Simulation summary

Experiment gives Ga2Zr3 (P4/mbm) a volume of 19.94 Å³/atom (diffraction). r2SCAN predicts that Ga₂Zr₃ in P4/mbm, tetragonal has an atomic volume of 20.0 A^3/atom.
RPBE gives GaFe₅(010) in Cmmm, orthorhombic a DFT (RPBE) adsorption energy for O* of -0.72 eV, a DFT (RPBE) adsorption energy for C* of 1.13 eV and a ΔE_C* − ΔE_O* (RPBE) of 1.841 eV.
r²SCAN+rVV10 predicts that ordered Mg₀.₄Hg₀.₂Zn₀.₄Se(421̄) in C2, monoclinic has a surface formation energy of 0.53 J/m².
r²SCAN+rVV10 gives GaSr₂SbO₆ in C2/m, monoclinic a formation energy from the elements of -2.54 eV per atom.
r2SCAN predicts that Ir₃Zr₅Y₂ in Cmc2₁, orthorhombic has an atomic volume of 21.9 A^3/atom.
HSEsol gives Cd₈Hg₃MgS₁₂ in P1, triclinic a computed band gap in the presence of spin-orbit coupling of 1.70 eV, a volumetric mass density of 5.40 g/cm3 and an E_compound − E_competing phases of 8 meV atom⁻¹.
r2SCAN predicts that Ni₁₉Y₃B₁₀(310) in C2/m, monoclinic (non-spin-polarized) has a surface formation energy of 2.26 J/m².
r2SCAN predicts that Al₂CdGeN₄(120) in Pmn2₁, orthorhombic has a surface formation energy of 1.84 J/m².
a hydrogen-like model (on r²SCAN's band mass) gives Sn on Ga's site in Ga27As26N in P1 (remark: a hydrogen-like estimate) a donor level below the CBM (HSE06) of 0.01 eV and a deepest defect level from the nearest band edge (HSE06) of 0.01 eV.
r2SCAN gives Cd₂HgGd(150) in Cmcm, orthorhombic a WF of 3.94 eV.
r²SCAN+rVV10 gives fergusonite NbSmO₄ an electron density-of-states effective mass of 2.23 m_0, a hole density-of-states effective mass of 2.51 m_0, a minimum energy separation to the next conduction band for states near the CBM of 0.08 eV, a m*_e along the lightest axis of 0.98 m_0, an electron effective mass in the heaviest direction of 2.11 m_0 and an absolute CBM offset between spin channels of 0.00 eV.
r2SCAN predicts that Nb₃SeS₃ in P6₃/m, hexagonal has a total magnetic moment per atom of 0.00 μB per atom.